Calculated properties

Task: estimate the r2SCAN+rVV10 result for PbBaOS (Pca2₁).
Answer: volume 26.3 Å³/atom

Q: What does r2SCAN+rVV10 give for In4BrCl3 (Pmn21)?
A: The volume is 30.3 Å³/atom.

In the lab, C2H5O6P (P21/c) shows a volume of 10.19 Å³/atom (diffraction).
Q: What does r2SCAN+rVV10 give for C2H5O6P (P21/c)?
A: The volume is 9.4 Å³/atom.

Task: estimate the r2SCAN+rVV10 result for MnLiP₂S₆ (C2).
Answer: volume 19.9 Å³/atom

Task: estimate the r2SCAN+rVV10 result for TmPm₂K₃Te₆ (C2/m).
Answer: volume 35.6 Å³/atom

Task: estimate the r2SCAN+rVV10 result for N₄I (Pna2₁).
Answer: volume 26.2 Å³/atom

Task: estimate the r2SCAN result for Ni₂BaSbAs (P4/nmm).
Answer: volume 20.5 Å³/atom

Task: estimate the r2SCAN+rVV10 result for Ag5Br6 (C2/m).
Answer: volume 24.6 Å³/atom

Q: What does r2SCAN give for In₅Ag₄ (C2/m)?
A: The volume is 22.1 Å³/atom.

Q: What does r2SCAN give for Zr₄SrN₆ (Cmcm)?
A: The volume is 13.4 Å³/atom.

Q: What does r2SCAN+rVV10 give for UBa₃Rb₂S₆ (C2/m)?
A: The volume is 31.0 Å³/atom.

Measurements on CrO3 (Ama2) find a volume of 14.71 Å³/atom (diffraction).
Task: estimate the r2SCAN+rVV10 result for CrO3 (Amm2).
Answer: volume 14.4 Å³/atom

Q: What does r2SCAN+rVV10 give for TlLi₂AsBr₆ (R3̄)?
A: The volume is 29.9 Å³/atom.

Q: What does r2SCAN give for CaSc5Se6 (C2/m)?
A: The volume is 21.1 Å³/atom.

Q: What does r2SCAN give for Zn₂AuIr (I4/mmm)?
A: The volume is 14.4 Å³/atom.

Task: estimate the r2SCAN result for Cu₃Pd₄Fe (C2/m).
Answer: volume 13.5 Å³/atom

Task: estimate the r2SCAN result for In₅Ir₃La₂ (Cmc2₁).
Answer: volume 22.4 Å³/atom

Q: What does r2SCAN+rVV10 give for SrAgSnTe3 (P21/m)?
A: The volume is 31.0 Å³/atom.

Task: estimate the r2SCAN+rVV10 result for LiC₁₂ (P6/mmm).
Answer: volume 8.5 Å³/atom

Task: estimate the r2SCAN result for SnVZr (I4/mmm).
Answer: volume 20.2 Å³/atom

Task: estimate the r2SCAN result for Ag₄Ce₃Ge₄ (Immm).
Answer: volume 21.6 Å³/atom

Q: What does r2SCAN give for Fr₂B₁₂H₁₂ (Fm3̄)?
A: The volume is 14.5 Å³/atom.

Experiment gives Ru3Ba6O12Cl2 (P-3m1) a volume of 18.99 Å³/atom (diffraction).
Q: What does r2SCAN give for Ru₃Ba₆O₁₂Cl₂ (P3̄m1)?
A: The volume is 19.3 Å³/atom.

Q: What does r2SCAN+rVV10 give for Ce₂KTe₆ (Amm2)?
A: The volume is 34.9 Å³/atom.